Calculated properties

compound	symmetry	system	experiment	functional	cell volume per atom [Å³/atom]
ilmenite TiFeO3	R-3	-	volume 10.53 Å³/atom (diffraction)	PBEsol	10.1
β-Sn	I41/amd	+2% biaxial strain in the (001) plane	unstrained Sn (I41/amd): volume 27.05 Å³/atom (diffraction)	GFN1-xTB (tight binding)	23.0
TaNbN2	Imm2	+2% uniaxial strain along [001]	-	AM05	10.8
MgZnAsI	P3m1	-	-	PBE+D3	29.6
NdS	Fm-3m	-2.4% uniaxial strain along [001]	unstrained NdS (Fm-3m): volume 23.33 Å³/atom (diffraction)	SCAN	23.8
B2 NiAl	-	-0.8% biaxial strain in the (110) plane	unstrained NiAl (Pm-3m): volume 11.96 Å³/atom (diffraction)	EAM (force field)	11.2
YNbO4	P-4m2	at 12 GPa	YNbO4 (C2/c) at ambient pressure: volume 12.22 Å³/atom (diffraction)	PBE	11.0
TiPt7Si8	Pm	-	-	PBEsol	14.9
Mg3ZnO4	C2/m	-3.6% biaxial strain in the (001) plane	-	vdW-DF-C09	9.1
GaAlO3	R3	-	-	SevenNet-0+D3(BJ) (machine-learned potential)	9.2
LaBiFe2O6	R3	+1.6% biaxial strain in the (0001) plane	-	r2SCAN	12.7
WMoMnB2	Cmmm	-0.75% biaxial strain in the (001) plane	-	PET-OMat-S (machine-learned potential)	10.5